Task: estimate the DFT-PBEsol result for orthorhombic ZrRuSi2 (Pmc21, no. 26).
Answer: density of states within about 0.2 eV of the Fermi energy 0.471 states/eV per atom

Q: What does PBE+D3(BJ) give for MoAsF (P-6m2)?
A: The enthalpy of formation is -0.56 eV/atom.

Task: estimate the DFT-PBEsol result for HfO2 (P42/nmc) (-1% biaxial strain in the (001) plane).
Answer: mean biaxial stress (tension positive) -6.379 GPa

Task: estimate the DFT-PBEsol result for cubic ordered Mg0.75Zn0.25O (Pm-3m, no. 221) (external pressure of 5 GPa).
Answer: a-axis length 4.189 Å, crystal density 4.571 g cm⁻³, average nearest-neighbour interatomic distance 2.094 Å, d_min(O–first shell) 2.094 Å, longest O bond length in the first coordination shell 2.094 Å and ΔV/V0 -2.777 %

Q: What does SevenNet-l3i5 (machine-learned potential) give for tetragonal PZT 50/50 (P4mm, no. 99)?
A: The enthalpy of formation is -2.36 eV/atom.

Task: estimate the PBE+D3(BJ) result for trigonal TiZr3Se4Te4 (P3m1, no. 156).
Answer: crystal density 6.280 g cm⁻³, average nearest-neighbour interatomic distance 2.730 Å, a-axis length 3.747 Å, cell length c 24.95 Å and mean Zr-site bond distance (CN = 6) 2.746 Å

Task: estimate the DFT-r2SCAN result for Ba3SrTa2O9 (P63/mmc) (-0.8% biaxial strain in the (10-10) plane).
Answer: atomic volume 16.5 Å3/atom
When unstrained Ba3SrTa2O9 (P63/mmc) is measured, the volume is 16.34 Å³/atom (diffraction).

Task: estimate the PET-OMat-S (machine-learned potential) result for gamma-VH2 (Fm-3m).
Answer: ω_max(Γ) of the simulation cell 1367 1/cm

Task: estimate the HSE06@PBE result for tetragonal BaPbHf2O6 (P4/mmm, no. 123).
Answer: calculated E_gap 4.89 eV

Task: estimate the DFT-PBEsol result for cubic MnFe (Pm-3m, no. 221) (under uniaxial strain of -3% in the [111] direction).
Answer: density of states within about 0.2 eV of the Fermi energy 1.142 states/eV per atom, ⟨vF⟩ 3.046 10⁵ m/s, spin polarization P close to the Fermi level 53.37 %, maximum local spin moment 1.584 Bohr magnetons, strain energy Es 13.43 meV/atom and uniaxial normal stress (compression negative) -13.96 GPa

Q: What does DFT-PBEsol give for tetragonal Ba3TiO5 (I4/mcm, no. 140) (external pressure of 4 GPa)?
A: The average electron effective mass is 1.27 mₑ.

Task: estimate the DFT-PBEsol result for tetragonal Ag2NiSn (P4/nmm, no. 129).
Answer: a-axis length 4.215 Å, cell length c 7.259 Å, crystal density 10.12 g cm⁻³ and average nearest-neighbour interatomic distance 2.692 Å

Task: estimate the GLLB-SC result for rhombohedral sodium tantalate (R-3, no. 148).
Answer: average electron effective mass 2.87 mₑ

Task: estimate the GW (G₀W₀@PBE) result for 3C-silicon carbide (ε_biax = -1% in the (001) plane).
Answer: calculated lowest direct bandgap 5.595 eV
Experimentally, unstrained SiC (3C, F-43m) has a smallest direct gap of 6.0 eV (298 K).

Task: estimate the PET-OMAD-S (machine-learned potential) result for trigonal InAlSbAs (P3m1, no. 156).
Answer: atomic volume 28.5 Å3/atom

Q: What does DFT-r2SCAN give for B2 cobalt aluminide (ε_biax = +0.5% in the (110) plane)?
A: The lowest zone-center optical phonon frequency (negative if imaginary) is 338.2 1/cm.